According to PBE, orthorhombic LaTaO4 has a unit-cell edge length a of 3.974 Å, a b-axis length of 14.97 Å, a c lattice constant of 5.668 Å, a ρ of 7.564 g cm⁻³, a mean nearest-neighbor separation of 2.039 Å and a shortest interatomic contact of 1.924 Å. Measurements on it find a = 3.931, b = 14.793, c = 5.618 Å (diffraction, on the paper's own axes).

According to r²SCAN, La3Pd2 (space group #148) has a cell volume per atom of 28 A^3/atom.